Calculated properties

Formula  Space group  System  Method  Remark  Result  measured
MnIr3  P6_3/mmc  -  TM  not the ground state  magnetization M 0.49 Bohr magnetons per atom  -
ZrGe2  Fddd  -  PBEsol  -  volume 17.6 Å^3/atom  ZrGe2 (Cmcm): volume = 17.78 Å³/atom (diffraction)
Nb2B3  Cmcm  -  optPBE-vdW  -  average DOS within approximately ±0.4 eV of the Fermi level 0.283 states/eV per atom  -
TiWRu6Al4  Pmmm  1/1 superlattice  r2SCAN  -  volume 13.8 Å^3/atom  -
tin(IV) sulfide  I-42d  -  PBEsol  -  electron effective mass 0.29 m_e  -
SnAt2  -  ultrathin sheet, bilayer, 180° twist, At on top of At  r2SCAN+rVV10  -  E_vac − E_VBM 5.40 eV  -
barium acetylide  C2/m  -  B3LYP  -  calculated VBM–CBM gap 3.92 eV  -
NbMoS4  R3m  2/2 superlattice  HSE06+D3(BJ)  -  average DOS within approximately ±0.4 eV of the Fermi level 0.300 states/eV per atom  -
TiMoMgC  P6_3mc  -  r2SCAN  -  E_form -0.34 eV/atom  -
manganese disulphide  P-3m1  -  mBEEF  -  magnetization M 1.00 Bohr magnetons per atom  -
SnTe  P63/mmc  -  LDA  -  average DOS within approximately ±0.4 eV of the Fermi level 0.247 states/eV per atom  -
ZrSnGe2O8  Cmmm  2/2 superlattice  PBEsol  -  E_form -2.14 eV/atom  -
TiMnCo4Sn2  P4/mmm  1/1 superlattice  PET-OMat-S (machine-learned potential)  -  isotropic shear modulus μ (Hill approximation) 76.16 GPa; isotropic Young's modulus in the Voigt–Reuss–Hill (VRH) scheme 196.5 GPa; Poisson's ratio (Voigt–Reuss–Hill average) 0.290; longitudinal wave velocity of the polycrystalline aggregate 5.455 km s⁻¹; polycrystalline shear wave velocity 2.966 km s⁻¹; Debye temperature from elastic constants 410.6 K  -
Bi2TaVO8  P2/c  2/2 superlattice  DD-RSH-CAM  -  calculated VBM–CBM gap 4.94 eV  -
CrMoCN  P-3m1  -  r2SCAN  -  calculated VBM–CBM gap 0.00 eV  -
Mn2VSi  F-43m  -  PBEsol  doubtful  average DOS within approximately ±0.4 eV of the Fermi level 1.352 states/eV per atom; degree of spin polarisation around E_F 29.79 %; max. atomic spin moment m_s 1.600 μB  -
BaAt2  P-3m1  -  HSE06+BSE  -  real part of the complex refractive index at 589 nm with excitonic effects 2.253  -
CdHgS2  R-3m  -  r2SCAN+rVV10  doubtful: it includes the strain energy of another functional's geometry  E_form -0.42 eV/atom  -
Fe2Pt3Co  P4/mmm  -  PET-OMat-S (machine-learned potential)  -  isotropic shear modulus μ (Hill approximation) 88.78 GPa; isotropic Young's modulus in the Voigt–Reuss–Hill (VRH) scheme 228.3 GPa; C11 337.4 GPa; C12 48.12 GPa; C13 138.8 GPa; C33 272.4 GPa  -
Ti2TaNbC3  P2_1/m  2/2 superlattice  r2SCAN  -  ρ 8.009 g/cm^3; ⟨d_NN⟩ 2.131 Å; lattice parameter a 5.371 Å; b-axis lattice constant 3.116 Å; c 10.20 Å; β (conventional cell) 99.73 °  -
Ba2CPNBr2  Cm  -  DD-RSH-CAM  -  energy at which optical absorption first reaches 10 per micrometre 4.723 eV; 589 nm reflectivity 9.888 %; RI at 589 nm 1.917; extinction coefficient at 589 nm 0.000; RI at 193 nm 1.805; extinction coefficient at 193 nm 0.489  -
TaAl2  Pnma  -  PET-OMat-S (machine-learned potential)  -  E_form -0.27 eV/atom  -
LaCoGa2Bi  P4/mmm  -  HSE06  -  volume 22.5 Å^3/atom  -
Hf2B  R-3m  -  PBEsol  -  average DOS within approximately ±0.4 eV of the Fermi level 0.569 states/eV per atom  -
Li3AgH4Se2S2  P1  1/1 superlattice  optB88-vdW  -  reciprocal of the direction-averaged inverse hole effective mass 0.864 m_e  -
Ir4Co3Ni3  Pmmn  2/2 superlattice  PBEsol  -  ρ 15.59 g/cm^3; ⟨d_NN⟩ 2.519 Å; lattice parameter a 2.614 Å; b-axis lattice constant 17.50 Å; c 5.222 Å; mean Ni–neighbor distance (12 nearest neighbors) 2.562 Å  -
PtSiGe  P4/nmm  1 + 1 superlattice  SCAN  -  average DOS within approximately ±0.4 eV of the Fermi level 0.324 states/eV per atom  -
NbRu2Ti  P4/mmm  -  PBEsol+DMFT  -  largest screened d-shell local moment in the paramagnetic phase 0.112 μB; max. instantaneous d moment 1.718 μB; quasiparticle mass enhancement factor m*/m_b 1.177  -
Zr4S5Se2Te  P3m1  -  HSE06+D3(BJ)  -  calculated VBM–CBM gap 0.00 eV  -
Cu2PdAuSn2  I4mm  1 + 1 superlattice  PBEsol  -  average DOS within approximately ±0.4 eV of the Fermi level 0.318 states/eV per atom; highest phonon frequency at q = 0 for the cell used in the calculation 197.8 1/cm  -
AgLaPd2Al2  P-3m1  -  HSE06  -  E_form -0.79 eV/atom  -
ZrNbVMn  P4/mmm  1/1 superlattice  MACE-MPA-0 (machine-learned potential)  -  volume 16.2 Å^3/atom  -